Calculations on trigonal K₂IrF₆ (P3̄m1) with DFT (r2SCAN) (remark: without LO-TO splitting) yield a highest zone-center phonon of 609 cm-1.
With PET-OMAD-S+D3(BJ) (machine-learned potential), we obtain for trigonal ordered InSe₀.₇₅S₀.₂₅ (P3m1) (remark: without LO-TO splitting) a highest zone-center phonon of 270 cm-1.
Calculations on zinc-blende AlAs (F-43m) (-3% biaxial strain in the (001) plane) with DFT (PBE) (remark: without LO-TO splitting) yield a highest zone-center phonon of 363 cm-1. Experiment gives unstrained AlAs (zinc blende, F-43m) a highest zone-centre phonon of 363 cm⁻¹ (Raman).
With DFT (PBE), we obtain for In2YAlN4 (Cm) (remark: without LO-TO splitting) a highest zone-center phonon of 620 cm-1.
With DFT (PBE), we obtain for In2AsP (P-4m2) (remark: without LO-TO splitting) a highest zone-center phonon of 278 cm-1.
With PET-MAD-S 1.6+D3(BJ) (machine-learned potential), we obtain for Sb2Te3 (R-3m) (+1% biaxial strain in the (0001) plane) (remark: without LO-TO splitting) a highest zone-center phonon of 176 cm-1. Measurements on unstrained Sb2Te3 (rhombohedral layered tetradymite type, R-3m) find a highest zone-centre phonon of 165.3 cm⁻¹ (single crystal, 300 K, Raman spectroscopy).
With PET-OMAD-S (machine-learned potential), we obtain for tetragonal CdSbScS₄ (I4̄) (remark: without LO-TO splitting) a highest zone-center phonon of 343 cm-1.
Calculations on tetragonal K₂SrH₂Br₂ (P4/mmm) with MACE-MPA-0+D3(BJ) (machine-learned potential) (remark: without LO-TO splitting) yield a highest zone-center phonon of 1230 cm-1.
Calculations on α-quartz SiO2 (P3221) with DFT (PBEsol) (remark: without LO-TO splitting) yield a highest zone-center phonon of 1140 cm-1. In the lab, SiO2 (P3221) shows a highest zone-centre phonon of 1157 cm⁻¹ (1.5 K, infrared reflectivity fit).
Calculations on TiO2 (P42/nmc) with PET-OMat-S+D3(BJ) (machine-learned potential) (remark: without LO-TO splitting) yield a highest zone-center phonon of 658 cm-1. In experiments on TiO2 (rutile, P42/mnm), the highest zone-centre phonon is 826 cm⁻¹ (single crystal, B2g mode).
With DFT (PBEsol), we obtain for tetragonal perovskite PbTiO₃ (under biaxial strain of -1% in the (001) plane) (remark: without LO-TO splitting) a highest zone-center phonon of 690 cm-1. Experiment gives unstrained PbTiO3 (tetragonal perovskite, P4mm) a highest zone-centre phonon of 626.8 cm⁻¹ (ceramic, 300 K, unpolarised Raman).
Calculations on monoclinic SbAl₃PAs₃ (Pm) with DFT (PBEsol) (remark: without LO-TO splitting) yield a highest zone-center phonon of 395 cm-1.
With DFT (PBEsol), we obtain for tetragonal CsGeClI₂ (P4/mmm) (remark: without LO-TO splitting) a highest zone-center phonon of 79 cm-1.
With CHGNet 0.3.0 (machine-learned potential), we obtain for trigonal SrAl₂Si₂ (P3̄m1) (+2% [0001] uniaxial strain) (remark: without LO-TO splitting) a highest zone-center phonon of 229 cm-1.
With PET-OMAD-S+D3(BJ) (machine-learned potential), we obtain for trigonal CaBe₂As₂ (P3̄m1) (-1% [0001] uniaxial strain) (remark: without LO-TO splitting) a highest zone-center phonon of 492 cm-1.
Calculations on BaSrZr2O6 (Amm2) with rigid-ion Morse (force field) (remark: doubtful; without LO-TO splitting) yield a highest zone-center phonon of 872 cm-1.
Calculations on orthorhombic PbBe₄SSe₄ (Imm2) with DFT (PBEsol) (remark: without LO-TO splitting) yield a highest zone-center phonon of 583 cm-1.
With MACE-MPA-0 (machine-learned potential), we obtain for NbMo2Al6 (C222) (remark: without LO-TO splitting) a highest zone-center phonon of 307 cm-1.
With PBE+D3, we obtain for rhombohedral ordered AlP₀.₄As₀.₆ (R3m) (remark: without LO-TO splitting) a highest zone-center phonon of 454 cm-1.
With DFT (PBE), we obtain for rhombohedral Y₂O₃ (R3̄c) (under biaxial strain of -1.5% in the (0001) plane) (remark: without LO-TO splitting) a highest zone-center phonon of 583 cm-1. Experimentally, unstrained Y2O3 (Ia-3) has a highest zone-centre phonon of 592 cm⁻¹ (powder, Raman).
With PET-OMat-S (machine-learned potential), we obtain for orthorhombic GeSi₄C (Imm2) (remark: without LO-TO splitting) a highest zone-center phonon of 573 cm-1.
Calculations on trigonal ordered Hg₀.₂₅Mg₀.₇₅S₀.₇₅Se₀.₂₅ (P3m1) with PET-OMat-S (machine-learned potential) (remark: without LO-TO splitting) yield a highest zone-center phonon of 355 cm-1.
Calculations on ThZn2 (P6/mmm) (+2.4% shear strain between [1-100] and [11-20]) with DFT (PBEsol) (remark: without LO-TO splitting) yield a highest zone-center phonon of 203 cm-1.
With PET-OMat-S (machine-learned potential), we obtain for Zr5CN4 (R-3m) (remark: without LO-TO splitting) a highest zone-center phonon of 570 cm-1.
With DFT (LDA), we obtain for hexagonal WS₂ (P6₃/mmc) (under biaxial strain of +1.2% in the (0001) plane) (remark: without LO-TO splitting) a highest zone-center phonon of 439 cm-1. Experimentally, unstrained WS2 (P63/mmc) has a highest zone-centre phonon of 438.3 cm⁻¹ (powder, 300 K, infrared reflectance).
Calculations on tetragonal PbWS₄ (I4₁/a) with PET-OMAD-S (machine-learned potential) (remark: without LO-TO splitting) yield a highest zone-center phonon of 462 cm-1.
Calculations on Ni2SSe (P-6m2) (at 4.5 GPa) with DFT (PBEsol) (remark: without LO-TO splitting) yield a highest zone-center phonon of 260 cm-1.
Calculations on trigonal TaWAl₁₀ (P312) with SevenNet-l3i5 (machine-learned potential) (remark: without LO-TO splitting) yield a highest zone-center phonon of 325 cm-1.
Calculations on rhombohedral LaSb₂FeO₆ (R3) with PET-OMat-S (machine-learned potential) (remark: doubtful: it relaxed to a cell whose proportions differ from the given one's by over 8%; without LO-TO splitting) yield a highest zone-center phonon of 689 cm-1.
Calculations on monoclinic Co₂PdMn (P2₁/m) with MACE-MPA-0 (machine-learned potential) (remark: without LO-TO splitting) yield a highest zone-center phonon of 225 cm-1.
Calculations on Ni3Zn3GaAs (Amm2) with PET-OMat-S (machine-learned potential) (remark: without LO-TO splitting) yield a highest zone-center phonon of 244 cm-1.
With PET-OMat-S (machine-learned potential), we obtain for rhombohedral ordered Ga₀.₆Al₀.₄As₀.₈P₀.₂ (R3m) (remark: without LO-TO splitting) a highest zone-center phonon of 422 cm-1.